Calculated properties

1. L12 TaRh3 (Pm-3m), Sb substituting for Ta, 1 in 8: DFT-r2SCAN electronic density of states near the Fermi level (within about 0.4 eV) 0.583 states/eV per atom
2. Ti6GeSi2 (P-62m): PET-OMat-S (machine-learned potential) volume 16.0 Å^3/atom
3. trigonal Pt3Cu2 (P-3m1, trigonal): vdW-DF-C09 electronic density of states near the Fermi level (within about 0.4 eV) 0.846 states/eV per atom
4. tetragonal TiTaWAl (P4mm, tetragonal), (110) surface plane, 4.6 Å thin film: DFT-PBEsol γ_surf 2.44 J m⁻²
5. scheelite-type CaMoO4 (I41/a, tetragonal), silicon substituting for oxygen (Si(O)), 1 of 16 replaced: HSE03 (remark: doubtful) calculated widest gap in the density of states around EF 1.371 eV; vs experiment: undoped CaMoO4 (I41/a): band gap 4.76 eV (single crystal, optical absorption edge)
6. orthorhombic SrLa2O4 (Cmcm, orthorhombic), barium substituting for lanthanum (Ba(La)), with 25% barium: TASK (remark: doubtful: the cells may differ in a second way, such as a distortion that only some of them made, so their differences needn't come from the stated change) largest single-site spin moment (m_max) 0.478 μ_B
7. tetragonal LiMnSb (P4/nmm, tetragonal), tin substituting for antimony (Sn(Sb)), 1 of 8 replaced: DFT (LDA) (remark: doubtful) net spin magnetic moment per cell 0.000 μ_B, largest single-site spin moment (m_max) 3.896 μ_B
8. RuPt4Pd (P4/mmm), (110) surface, 3.9 Å film: MS-B86bl work function Φ 5.45 eV